Q: What does OFR2 give for Y2Pd3ZnSi4 (P-4m2) (+1% biaxial strain in the (001) plane)?
A: The electronic DOS in a window of about ±0.2 eV centered on the Fermi energy is 0.293 states/eV per atom, the strain energy is 0.892 meV atom⁻¹ and the average in-plane stress (tensile positive) is 0.956 GPa.

Q: What does DFT-PBEsol give for tetragonal ZrSi<sub>5</sub>C<sub>6</sub> (P-4m2) (remark: doubtful: the cell is unstable against strain in DFT)?
A: The C<sub>11</sub> is 436.5 GPa, the C<sub>12</sub> is 32.36 GPa, the C<sub>13</sub> is 133.1 GPa, the C<sub>33</sub> is 350.3 GPa and the C<sub>44</sub> is -211.2 GPa.

Q: What does HSE12 give for La2YBiTe2 (Imm2) (-2.4% uniaxial strain along [001])?
A: The cell volume per atom is 33 Å³/atom.

Task: estimate the PET-OMat-S (machine-learned potential) result for trigonal ZnHg<sub>5</sub>S<sub>2</sub>Te<sub>4</sub> (P3m1) (ε_[1-100] = +2%, uniaxial).
Answer: strain energy 1.657 meV atom⁻¹ and σ (uniaxial, tension positive) 0.797 GPa

Q: What does MS2 give for orthorhombic GeS (Pnma)?
A: The hole effective mass m<sub>h</sub>* harmonically averaged over directions is 1.060 m_0.
Experiment gives it a hole mass of 2.44 m_e (orthorhombic layered, along c, 77 K, ARPES).

Task: estimate the MACE-MPA-0 (machine-learned potential) result for triclinic ordered Pb<sub>2</sub>Cu<sub>2</sub>Te<sub>0.5</sub>S<sub>0.5</sub>Se<sub>2</sub> (P-1) (+2.4% equibiaxial strain in (100)).
Answer: strain energy 2.862 meV atom⁻¹ and average in-plane stress (tensile positive) 0.738 GPa

Q: What does DFT-r2SCAN give for Lu5SbBi4 (I4/m) (on the lattice of Y5SbBi4)?
A: The average nearest-neighbor distance is 3.129 Å and the mean Lu-site bond distance (CN = 6) is 3.149 Å.

Task: estimate the DFT-r2SCAN result for hexagonal Mn<sub>2</sub>SbN (P-6m2) (remark: not the ground state).
Answer: heat of formation 0.1 eV per atom

Q: What does DFT-PBEsol give for trigonal Ni<sub>2</sub>TeSe<sub>6</sub> (P-31m)?
A: The mass density is 6.746 g/cm³, the average nearest-neighbor distance is 2.469 Å, the a is 6.468 Å, the c-axis length is 4.884 Å and the mean Ni-site bond distance (CN = 6) is 2.431 Å.

Task: estimate the DFT (LDA) result for orthorhombic Ir<sub>2</sub>MgSe<sub>6</sub> (Cmmm).
Answer: electronic DOS in a window of about ±0.4 eV centered on the Fermi energy 0.816 states/eV per atom

Task: estimate the DFT (LDA) result for Al3N2As (Cmc21) (+2.25% biaxial strain in the (001) plane, other dimensions held).
Answer: m<sub>e</sub>* 0.33 m_0

Q: What does DFT-r2SCAN give for orthorhombic Pt<sub>3</sub>Ti<sub>2</sub> (Cmcm) (ε_[001] = +0.8%, uniaxial)?
A: The computed bandgap energy is 0.0 eV.

Task: estimate the DFT-r2SCAN result for tetragonal HgBeGe<sub>2</sub>P<sub>4</sub> (I-4) (remark: doubtful).
Answer: m<sub>e</sub>* 0.28 m_0

Q: What does r2SCAN+rVV10 give for Hf3VN (Pm-3m)?
A: The electronic DOS in a window of about ±0.2 eV centered on the Fermi energy is 0.685 states/eV per atom.

Q: What does PET-OMat-S+D3(BJ) (machine-learned potential) give for monoclinic Se<sub>3</sub>Te<sub>2</sub> (Cc) (remark: doubtful: it relaxed to a cell whose proportions differ from the given one's by over 8%)?
A: The cell volume per atom is 33 Å³/atom.

Task: estimate the DFT-r2SCAN result for cubic ordered Nb<sub>3</sub>In<sub>0.5</sub>Ga<sub>0.5</sub> (Pm-3) (ε_[111] = +2.4%, uniaxial).
Answer: σ (uniaxial, tension positive) 2.037 GPa